Computed values

WC predicts that CrB-type HfAl (Cmcm) has a density of states N(E) averaged over approximately E_F ± 0.2 eV of 0.555 states/eV per atom and a Fermi-surface average of v_F of 4.865 10⁵ m/s.

PBE predicts that tetragonal Sr2SnPbO6 (P4/mmm) (at p = 2 GPa) has a computed band gap of 0.00 eV.

PBEsol gives ScBP2 (Amm2) a density of 3.159 g/cm^3, a mean distance to the closest neighbouring atom of 2.039 Å, a lattice parameter a of 16.96 Å, a b lattice parameter of 5.425 Å, a c lattice constant of 5.381 Å and an average distance from the P site to its first coordination shell of 1.905 Å.

PBEsol gives monoclinic CaLa2TiO6 (P2_1/c) ([010] axis strained uniaxially by +0.75%) (remark: doubtful: the differences between the cells may be largely numerical noise or rounding) an electron effective mass m* of 1.66 m₀.

HSE06 predicts that tetragonal VNbO4 (I-4m2) (ferromagnetic) has a max. atomic spin moment m_s of 1.852 Bohr magnetons.

In experiments on unstrained TiO2 (P42/mnm), the volume is 10.40 Å³/atom (diffraction). SevenNet-0 (machine-learned potential) gives TiO2(B) (C2/m) ([010] axis strained uniaxially by +2.4%) a mean atomic volume of 12.3 A^3/atom.

PBEsol predicts that LiMg6MnO8 (P4/mmm) (+2% biaxial strain in the (100) plane, other dimensions held) has a mean distance to the closest neighbouring atom of 2.047 Å, a smallest first-neighbour distance of lithium of 2.098 Å and a largest Li–ligand distance in the first coordination shell of 2.361 Å.

TPSS gives tetragonal Ca2HfPbO6 (P4/mmm) (remark: doubtful) an orientationally averaged effective hole mass (harmonic average) of 0.663 m₀.

PBE gives rhombohedral Al2PAs (R3m) ([11-20] axis strained uniaxially by +0.75%) (remark: without LO-TO splitting) a maximum zone-center phonon frequency (no LO-TO splitting) of 407 cm^-1.

PBE+D3(BJ) predicts that SnMoS4 (P-6m2) (+1.5% biaxial strain in the (0001) plane) has a strain energy E_s of 6.023 meV per atom and a mean biaxial stress (tension positive) of 3.279 GPa.

PET-OMAD-S (machine-learned potential) predicts that monoclinic In4AsPSb2 (Pm) ([100] axis strained uniaxially by +2%) has a strain energy E_s of 1.363 meV per atom and a σ_uniaxial (tensile > 0) of 0.743 GPa.

PBE predicts that orthorhombic AgFeO2 (Cmcm) ([100] axis strained uniaxially by +1%) has a frequency of the highest optical mode at Γ in the computed cell of 565.3 cm^-1, a max. atomic spin moment m_s of 3.607 Bohr magnetons and a strain energy E_s of 0.501 meV per atom.

PBE predicts that monoclinic La2YLuO6 (Pm) (biaxially strained by +1.6% in the (100) plane) has a computed smallest direct gap of 4.033 eV.

r2SCAN gives Tl2ZnFeF7 (Imma) a max. atomic spin moment m_s of 4.270 Bohr magnetons.

LDA gives CdI2-type PtSe2 (biaxially strained by +1.2% in the (0001) plane) a density of states N(E) averaged over approximately E_F ± 0.2 eV of 0.256 states/eV per atom.

Experiment gives MgCl2 (R-3m) a band gap of 7.5 eV (estimated from Cl K X-ray emission and absorption spectra). SCAN gives orthorhombic MgCl2 (Pnnm) a computed band gap of 5.85 eV.